Formula & Space group & System & Method & Remark & Result & measured \\
\hline
CdI2-type hafnium diselenide & - & +1% (0001) biaxial strain & HSE06@PBE & - & calculated E$_g$ 1.06 eV & unstrained HfSe2 (CdI2-type layered hexagonal, P-3m1): band gap 1.22 eV (single crystal, 300 K, optical absorption) \\
rhombohedral boron phosphide & R$\bar{3}$m, #166 & - & DFT-LDA & - & m$_e$* 0.34 m0 & BP (zincblende, F-43m): electron mass 0.67 m_e (300 K) \\
trigonal Sn$_3$CGe$_2$ & P3m1, #156 & - & PET-OMat-S (machine-learned potential) & without LO-TO splitting & highest optical phonon frequency at Γ 494 cm-1 & - \\
In3Ga2 & C2/m & - & MACE-MPA-0 (machine-learned potential) & doubtful & ΔE$_f$ 0.02 eV atom⁻¹ & - \\
monoclinic MgCdZn$_4$O$_6$ & P2/m, #10 & +1.6% (001) biaxial strain, out-of-plane dimension fixed & DFT (PBEsol) & doubtful & hole conductivity effective mass (directional harmonic mean) 0.726 m0 & - \\
Cu2AsBr & P3m1, No. 156 & +3% strain applied along the [11-20] axis & DFT (PBE) & - & electronic density of states near the Fermi level (within about 0.2 eV) 0.405 states/eV per atom; Fermi-surface average of v$_F$ 4.650 10⁵ m/s; E$_{strained}$ − E$_{unstrained}$ 1.027 meV atom⁻¹; σ$_{uniaxial}$ (tensile > 0) 0.549 GPa & - \\
orthorhombic Mg$_4$CaO$_5$ & Immm, #71 & - & SevenNet-l3i5+D3(BJ) (machine-learned potential) & - & volume per atom 10.3 Å³/atom & - \\
cubic aluminum nitride & F$\bar{4}$3m, #216 & +1.6% (110) biaxial strain & DFT (PBE) & - & static dielectric constant ε$_0$ 8.9 & AlN (F-43m): static permittivity 8.07 (film, from the ellipsometric dielectric function) \\
tetragonal Fe$_5$Co$_3$Pt$_2$ & P4/mmm, #123 & - & PW91 & doubtful: it includes the strain energy of another functional's geometry & ΔE$_f$ -0.12 eV atom⁻¹ & - \\
orthorhombic Mg$_2$ScTa & Pmm2, #25 & +1.6% (001) biaxial strain & DFT-LDA & - & calculated E$_g$ 0.00 eV & - \\
monoclinic HfSSe & C2/m, #12 & applied [010]–[100] shear of +1.2% & PET-OMat-S+D3(BJ) (machine-learned potential) & without LO-TO splitting & highest optical phonon frequency at Γ 310 cm-1 & - \\
tetragonal Sr$_2$SnNbO$_6$ & P4/mmm, #123 & - & MACE-MPA-0 (machine-learned potential) & - & VRH shear modulus G 72.06 GPa; VRH Young's modulus 182.9 GPa; elastic stiffness constant C$_{11}$ 227.7 GPa; elastic stiffness constant C$_{12}$ 106.4 GPa; elastic stiffness constant C$_{13}$ 65.14 GPa; elastic stiffness constant C$_{33}$ 259.8 GPa & - \\
B2 TiRu & Pm-3m & - & DFT (PBEsol) & - & electronic density of states near the Fermi level (within about 0.2 eV) 0.253 states/eV per atom; Fermi-surface average of v$_F$ 7.182 10⁵ m/s & - \\
willemite-II Si3N4 & I-43d & -1.2% biaxial strain in the (111) plane & GFN1-xTB (tight binding) & - & E$_{strained}$ − E$_{unstrained}$ 4.105 meV atom⁻¹; average in-plane stress (tensile positive) -5.340 GPa & - \\
Y3SiF5 & P-62m & - & PET-MAD-S 1.6 (machine-learned potential) & - & volume per atom 17.5 Å³/atom & - \\
HfTi2N3 & P-3m1 & - & r2SCAN meta-GGA & - & volume per atom 10.2 Å³/atom & - \\
Co3Pd5Ni2 & P3m1 & at 2.5 GPa & EAM (force field) & - & volume per atom 13.0 Å³/atom & - \\
cubic Y$_2$CaSe$_4$ & Fd$\bar{3}$m, #227 & - & DFT (PBE) & doubtful: it includes the strain energy of another functional's geometry & ΔE$_f$ -1.90 eV atom⁻¹ & - \\
Mo2RuCuAl8 & Pmm2 & - & PET-OMAD-S (machine-learned potential) & - & ΔE$_f$ -0.11 eV atom⁻¹ & - \\
trigonal TiSnS$_4$ & P$\bar{3}$m1, #164 & +1.6% (0001) biaxial strain & PBE+D3(BJ) & - & unit-cell edge length a 3.587 Å; lattice parameter c 11.20 Å; ρ$_{calc}$ 3.921 g/cc; average distance from each atom to its closest neighbor 2.511 Å; minimum distance from Ti to its nearest neighbors 2.463 Å; largest Ti–ligand distance in the first coordination shell 2.463 Å & - \\
rhombohedral AgCu$_3$O$_2$ & R$\bar{3}$m, #166 & - & DFT (PBEsol) & without LO-TO splitting & highest optical phonon frequency at Γ 626 cm-1 & - \\
hexagonal KBeSb & P6$_3$/mmc, #194 & - & DFT (PBEsol) & - & transverse wave speed c$_T$ in a polycrystalline solid 2.665 km/s; Debye temperature from elastic constants 291.7 K & - \\
orthorhombic KScHf$_2$O$_6$ & Amm2, #38 & - & r2SCAN meta-GGA & - & volume per atom 13.6 Å³/atom & - \\
LiFePO4 & Pnma & - & LAK & - & largest local spin magnetic moment μ$_{spin}$ 3.677 Bohr magnetons & ordered moment 4.09 μB (for Fe) \\